compound & symmetry & case & functional & remark & result & measured \\
\hline
Tl6NI3 & Fm-3m & - & PET-MAD-S 1.6 (machine-learned potential) & - & volume 42 Å³/atom & - \\
Y166 & #191 & - & CHGNet 0.3.0 (machine-learned potential) & - & volume 18 Å³/atom & - \\
Li2IrMoO6 & R-3 & - & PET-OMat-S (machine-learned potential) & - & shear modulus (Hill average) 90.01 GPa; Young's modulus (Hill average) 225.9 GPa; elastic constant C11 266.4 GPa; elastic constant C12 73.09 GPa; elastic constant C13 114.7 GPa; elastic constant C33 246.8 GPa & - \\
Al$_2$Fe$_2$YNd & #38 & - & DFT-PBE & - & volume 19 Å³/atom & - \\
BaSrHf2O6 & P4/mmm & - & DFT-PBE & - & electron effective mass 0.49 m_e & - \\
NbZrSr$_2$O$_6$ & #123 & - & SevenNet-0 (machine-learned potential) & without LO-TO splitting & highest zone-center phonon 670 cm-1 & - \\
W$_3$MoS$_6$Se$_2$ & #8 & -1.6% strain applied along the [001] axis & PBE+D3(BJ) & - & hole mass (harmonic mean over directions) 0.744 m_e; energy relative to the unstrained cell 3.412 meV/atom; uniaxial stress, positive in tension -3.735 GPa & - \\
YNbO4 & P-4m2 & - & DFT-PBE & - & theoretical band gap 1.6 eV & YNbO4 (C2/c): optical gap = 4.3 eV (luminescence excitation spectrum) \\
SnGaInO$_5$ & #10 & - & DFT-PBE & - & volume 13 Å³/atom & - \\
2H-copper scandium oxide & - & -2% (0001) biaxial strain & DFT-PBEsol & - & theoretical smallest direct gap 2.220 eV & unstrained CuScO2 (3-layer polytype, R-3m): optical gap = 3.88 eV (powder, UV-vis absorption spectra) \\
Co$_8$NbTaTi$_2$ & #160 & ε = +4.5% along [11$\bar{2}$0], all other strain components zero & DFT-r2SCAN & - & theoretical band gap 0.0 eV & - \\
HfNb2CN2 & P3m1 & - & PET-OMAD-S (machine-learned potential) & - & elastic constant C44 181.1 GPa; Poisson's ratio (Hill average) 0.272; longitudinal speed of sound in a polycrystal 6.687 km/s; transverse speed of sound in a polycrystal 3.740 km/s; elastic Debye temperature 557.1 K & - \\
GaTlAs$_2$ & #123 & - & DFT-PBEsol & - & density 8.003 g/cm³; mean distance to the nearest neighbour 2.776 Å; lattice constant a 3.598 Å; lattice constant c 6.796 Å; mean distance from the Ga site to its 8 nearest neighbours 2.828 Å & - \\
indium phosphide & - & -1% strain applied along the [110] axis & PET-OMat-S (machine-learned potential) & - & energy relative to the unstrained cell 0.695 meV/atom; uniaxial stress, positive in tension -0.839 GPa & - \\
Os$_2$LiNa$_2$O$_6$ & #148 & - & DFT-PBE & - & volume 11 Å³/atom & - \\
BiAsSe$_2$Te & - & sheet & DFT-PBEsol & doubtful & electron affinity 4.9 eV & - \\
Al$_3$InZn$_2$O$_8$ & #166 & applied [1$\bar{1}$00]–[0001] shear of +3.6% & DFT-PBEsol & - & mean distance to the nearest neighbour 1.942 Å; shortest distance from O to its first shell of neighbours 1.912 Å; longest distance from O to its first shell of neighbours 2.144 Å & - \\
GaInO$_3$ & #8 & +1.5% (100) biaxial strain & DFT-PBE & doubtful & hole mass (harmonic mean over directions) 2.721 m_e & - \\
NiPtRu$_3$Si$_5$ & #99 & - & DFT-r2SCAN & - & theoretical band gap 0.0 eV & - \\
wurtzite GaP & P63mc & -2.4% uniaxial strain along [0001] & MACE-MPA-0 (machine-learned potential) & - & energy relative to the unstrained cell 6.547 meV/atom; uniaxial stress, positive in tension -4.159 GPa & - \\
indium(I) iodide & - & sheet & DFT (LDA) & - & theoretical band gap 1.8 eV & - \\
ZnMg$_2$O$_3$ & #164 & - & DFT-PBEsol & without LO-TO splitting & highest zone-center phonon 615 cm-1 & - \\
CaLiSb & #129 & +1% (001) biaxial strain & WC & - & energy relative to the unstrained cell 1.166 meV/atom; mean in-plane stress, positive in tension 0.731 GPa & - \\
InAg & #164 & - & DFT-r2SCAN & doubtful: the k-mesh, or the interpolation on it, may be too coarse & density of states within about 0.2 eV of the Fermi level 0.272 states/eV per atom; mean Fermi velocity 10.55 10⁵ m/s & - \\
TiPt$_4$Si$_3$ & #6 & -2.4% biaxial strain in (010), no Poisson relaxation & DFT-PBE & - & density of states within about 0.2 eV of the Fermi level 0.343 states/eV per atom & - \\
α-silicon nitride & - & - & DFT-PBEsol & - & formation energy -1.3 eV/atom & formation enthalpy = -828.9 kJ/mol (α) \\
Cr$_2$OSBr$_2$ & #25 & - & rev-vdW-DF2 & - & magnetic moment 1.0 μB/atom & - \\
BiTe$_3$ & #160 & - & PET-OMAD-S (machine-learned potential) & - & volume 31 Å³/atom & - \\
D022 niobium trialuminide & - & under 3 GPa pressure & DFT-r2SCAN & - & volume 15 Å³/atom & - \\
IrMgP$_2$ & #160 & - & DFT-PBE & - & density of states within about 0.2 eV of the Fermi level 0.494 states/eV per atom; mean Fermi velocity 5.047 10⁵ m/s & - \\
Ta$_2$W$_2$Ti & #8 & ε = -3.6% along [001], all other strain components zero & DFT-PBE & - & density of states within about 0.2 eV of the Fermi level 1.071 states/eV per atom; energy relative to the unstrained cell 24.08 meV/atom; uniaxial stress, positive in tension -12.95 GPa & - \\
chromium arsenate & #63 & - & PET-OMat-S+D3(BJ) (machine-learned potential) & not the ground state & lowest optical phonon at the zone centre (negative if imaginary) 141.1 cm⁻¹ & - \\